- TiNbRu2 [P4/mmm], -2.25% uniaxial strain along [110], other dimensions held: PET-OMat-S (machine-learned potential) (remark: without LO-TO splitting) highest Γ-point phonon frequency 300 cm^-1
- TiHfPbSrO₆ [I4̄], (100) biaxial strain, ε = -1%: PBE (remark: doubtful) conduction-band effective mass 0.83 m0
- AlGa₃P₃Sb [Pmm2]: r²SCAN (remark: doubtful) conduction-band effective mass 0.19 m0
- zinc-blende CrP: PBE density of states within about 0.2 eV of the Fermi energy 0.581 states/eV per atom, Fermi-surface average of v_F 4.015 10⁵ m/s, electron spin polarization in an energy window around E_F -3.37 %, highest spin magnetic moment among all atomic sites 2.402 μ_B, energy per atom referenced to the Pnma structure 606.4 meV atom⁻¹
- rock-salt CsF, +4.5% biaxial strain parallel to (001), zero out-of-plane strain: PBEsol (remark: without LO-TO splitting) highest Γ-point phonon frequency 118 cm^-1 [lab value: CsF (Fm-3m): highest zone-centre phonon = 127 cm⁻¹ (film, far-infrared transmission)]
- NaLaSn2O6 [Fm-3m]: GW (G0W0 from PBE) calculated E_g (direct) 3.175 eV
- layered perovskite Sr2RuO4 [I4/mmm], -0.8% biaxial strain in the (001) plane: PBE magnetic moment 0.04 μB/atom
- antifluorite K₂Se: PET-OMAD-S (machine-learned potential) average volume per atom 36.8 A^3/atom [lab value: volume = 37.69 Å³/atom (diffraction)]
- Sc₂Ge₂Se₅ [P3̄m1]: r2SCAN+rVV10 conduction-band effective mass 0.28 m0
- Sc₂LuLaO₆ [R3]: RPBE conduction-band effective mass 1.68 m0
- α-PbCsBr₃, +3% uniaxial strain parallel to [110]: PET-OMAD-S (machine-learned potential) (remark: without LO-TO splitting) highest Γ-point phonon frequency 97 cm^-1
- ordered Ge₀.₂₅Si₀.₇₅ [P4̄m2], +3.6% biaxial strain parallel to (100), zero out-of-plane strain: WC calculated E_g (direct) 0.382 eV
- AlScLaN₃ [I4mm]: PBE average volume per atom 13.5 A^3/atom
- CoIrSi₄ [P4/mmm]: PBEsol average volume per atom 13.8 A^3/atom
- Pt3SeS5, sheet, +1.5% biaxial strain in its plane: HSE06@PBE calculated band-gap energy 2.38 eV
- Ni3Sn2In2 [C2/m]: PET-OMat-S (machine-learned potential) (remark: without LO-TO splitting) highest Γ-point phonon frequency 223 cm^-1
- EuNi3In6 [Pmmn]: PBE+U E_form -0.26 eV atom⁻¹
- K2ClBr [R-3m], +0.5% biaxial strain in the (0001) plane: r²SCAN (0001) out-of-plane strain -0.544 %
- Ge₂SbPO [Cm]: PBEsol shortest P nearest-neighbour distance 2.355 Å, first-shell P bond distance (max.) 2.376 Å
- PdCoSi₄ [I4₁/amd]: MACE-MPA-0 (machine-learned potential) elastic stiffness c44 26.87 GPa
- NbAsO5 [P4/nmm], -1% uniaxial strain along [110]: PBE average transverse strain 0.409 %
- B2 LaMg [Pm3̄m]: PBEsol density of states within about 0.2 eV of the Fermi energy 1.008 states/eV per atom, Fermi-surface average of v_F 3.741 10⁵ m/s
- CdIn2HfO6 [P-6m2]: r²SCAN density of states within about 0.2 eV of the Fermi energy 0.103 states/eV per atom
- anatase TiO₂: PBE (remark: without LO-TO splitting) highest Γ-point phonon frequency 600 cm^-1 [lab value: highest zone-centre phonon = 639 cm⁻¹ (anatase, powder, Raman)]
- Al₂BiLaO₆ [R32]: LAK conduction-band effective mass 0.36 m0
- InB₅N₃As₃ [Cm]: PET-OMAD-S (machine-learned potential) minimum optical phonon frequency ω_min at the Γ point (imaginary modes negative) 127.9 cm^-1
- ZrS₂ [P3̄m1], (0001) biaxial strain, ε = -1.5%: LDA conduction-band effective mass 0.46 m0
- GeSi₂N₄ [Pm], uniaxial strain ∥ [001]: -3%, transverse dimensions constant: HSE06@PBE calculated band-gap energy 5.22 eV
- TaTiSi2 [Cmmm]: LDA (remark: without LO-TO splitting) highest Γ-point phonon frequency 385 cm^-1
- 4H-SiC [P63mc], +3.6% biaxial strain in the (0001) plane, other dimensions held: PBE elastic strain energy 45.32 meV atom⁻¹, average in-plane stress (σ_xx + σ_yy)/2 (tensile > 0) 18.01 GPa
- In3AlN4 [P3m1]: PBEsol average volume per atom 14.2 A^3/atom
- CaRb₂H₄ [I4/mmm], (110) biaxial strain, ε = -3%: mBJ (remark: doubtful) conduction-band effective mass 1.02 m0